## MgZn5O6 (#156), +2% isotropic strain within the (0001) plane
HSE06@PBE results
calculated electronic band gap: 2.79 eV

## HfNbV2O8 (#3), (001)-layered antiferromagnetic order
optB86b-vdW results
calculated electronic band gap: 0.00 eV

## Li6O2ClI (#123)
WC results
calculated electronic band gap: 4.24 eV

## alpha-GaPO4
HSE06@PBE results
calculated electronic band gap: 6.31 eV
experimental value: band gap = 7.1 eV

## ordered In0.5Ga0.5N (#122)
HSE03 results
calculated electronic band gap: 1.16 eV
experimental value: In0.5Ga0.5N (alloy, wurtzite, P63mc): band gap = 1.75 eV (film, 295 K, optical absorption)

## Na3FeO4 (Pmn21), +1.6% biaxial strain in the (001) plane, other dimensions held
LDA results
remark: doubtful: the gap is so narrow that the bands may be crossed or inverted
calculated electronic band gap: 0.08 eV

## NaLiTa2O6 (#155)
PBEsol results
calculated electronic band gap: 3.01 eV

## cubic CaTiO3 (Pm-3m)
WC results
calculated electronic band gap: 1.83 eV
experimental value: CaTiO3 (orthorhombic perovskite, Pnma): band gap = 3.46 eV

## SrBaZr2O6 (#123), sheared by +6.75% between the [001] and [100] axes
PBE results
calculated electronic band gap: 2.99 eV

## In2GaAlN4 (#42)
PBEsol results
remark: doubtful: it relaxed to a cell whose proportions differ from the given one's by over 8%
calculated electronic band gap: 0.74 eV

## Pb3Zr2TiO9 (#38), under biaxial strain of -1.5% in the (001) plane, other dimensions fixed
vdW-DF-cx results
calculated electronic band gap: 2.68 eV

## GeBi4Te7 (P-3m1), at 6 GPa
LDA results
calculated electronic band gap: 0.15 eV
experimental value: GeBi4Te7 (P-3m1) at ambient pressure: band gap = 0.22 eV (0 K, intrinsic conductivity against temperature)